DFT results

| Formula | Space group | Case | measured | Functional | Remark | V/N [Å3/atom] |
|---|---|---|---|---|---|---|
| GeSi2 | Imma | -2% biaxial strain in the (001) plane | - | PET-OMAD-S (machine-learned potential) | - | 20.4 |
| Li3SbS4 | I-42m | - | - | vdW-DF3-opt2 | - | 21.5 |
| Ti3Co2Cu | P-3m1 | - | - | GGA-PBEsol | - | 13.1 |
| Mo2RuNi | Cmmm | - | - | HSE | - | 13.6 |
| WMo2O8 | P-3m1 | +3% biaxial strain in the (0001) plane | - | r2SCAN+rVV10 | - | 14.6 |
| CuGePS | R3m | - | - | HSEsol | - | 18.3 |
| epsilon-dititanium nitride | P4_2/mnm | - | volume = 12.37 Å³/atom (diffraction) | GGA-PBEsol | - | 12.0 |
| MoNb4CN4 | P3m1 | - | - | MACE-MPA-0 (machine-learned potential) | - | 10.9 |
| lithium tetraselenophosphate | Pmn2_1 | at 1.5 GPa | - | MACE-MPA-0 (machine-learned potential) | - | 22.7 |
| LaPt2Ge2 | I4/mmm | - | - | rev-vdW-DF2 | - | 20.2 |
| K2SnHfTeSe3 | Pm | - | - | r²SCAN | - | 30.0 |
| Mg2CoZn2Hg | C2/m | - | - | PET-OMat-S (machine-learned potential) | - | 16.9 |
| NaAlZrO4 | I-4 | - | - | GGA-PBEsol | - | 16.3 |
| Y3BiO | Pm-3m | - | - | MACE-MPA-0 (machine-learned potential) | - | 21.5 |
| Cs2SeI4 | I4/mmm | -3% biaxial strain in the (001) plane | - | r2SCAN+D4 | - | 49.5 |
| SnSb2S2Te2 | R3m | - | - | rVV10 | - | 29.5 |
| HgSc4As4Se | R3m | - | - | PET-OMAD-S+D3(BJ) (machine-learned potential) | - | 26.8 |
| lead(IV) sulfide | I4/mcm | - | - | HSE | - | 23.7 |
| Sr2Au2InAg | P1 | - | - | AM05 | - | 24.9 |
| Sc2GeTe | P6_3/mmc | - | - | r2SCAN+SOC | - | 23.4 |
| SrNb2Si2C | P4/mmm | - | - | HSE | - | 17.8 |
| Ti2Cr | Cmcm | -0.5% biaxial strain in the (001) plane | - | SevenNet-l3i5 (machine-learned potential) | - | 14.9 |
| NbAsS | Immm | - | - | GGA-PBEsol | - | 17.0 |
| InGa4P2Sb3 | R3m | at 4 GPa | - | HSE | - | 25.0 |
| Mg5ZnS3Se3 | R3 | - | - | OFR2 | - | 23.4 |
| ZrTa2Ru | P4mm | - | - | HSE | - | 17.8 |
| Hg5SSe4 | R3m | - | - | r²SCAN | - | 28.8 |
| Pd2Au2Zn | I4/mmm | - | - | BEEF-vdW | - | 16.5 |
| cubic indium nitride | - | -2.4% uniaxial strain along [111] | unstrained InN (P63mc): volume = 15.39 Å³/atom (diffraction) | r²SCAN | - | 15.5 |
| GeBiTe3 | R-3 | - | - | r2SCAN+D3(BJ) | - | 33.9 |
| PtSiS | Pca2_1 | - | - | AM05 | - | 16.1 |
| AuC4N3 | Ima2 | - | - | rVV10 | doubtful: it relaxed to a cell whose proportions differ from the given one's by over 8% | 15.2 |